First-principles data

compound  symmetry  case  experiment  theory  remark  result
LaYMo<sub>2</sub>N<sub>6</sub>  Amm2  -1.5% biaxial strain parallel to (010)  -  PBEsol  -  lowest optical-branch frequency at the BZ center (negative for an imaginary mode) 86.64 cm-1
Mg<sub>2</sub>Pb<sub>2</sub>SnS<sub>5</sub>  R3m  -  -  PBEsol  -  second-order elastic constant C<sub>33</sub> 107.8 GPa; second-order elastic constant C<sub>44</sub> 45.62 GPa; Poisson's ratio (Hill) 0.282; polycrystalline longitudinal sound velocity 4.469 km s⁻¹; isotropic aggregate V<sub>S</sub> 2.462 km s⁻¹; θ<sub>D</sub> from the mean sound velocity 291.4 K
Ba<sub>2</sub>Pt<sub>2</sub>Zn  Immm  -  -  LDA  -  average volume per atom 24.3 A^3/atom
SnS  Pnma  under uniaxial strain of +2.4% in the [001] direction  unstrained SnS (Pnma): volume 24.31 Å³/atom (diffraction)  r2SCAN  doubtful: it relaxed to a cell whose proportions differ from the given one's by over 8%  average volume per atom 25.8 A^3/atom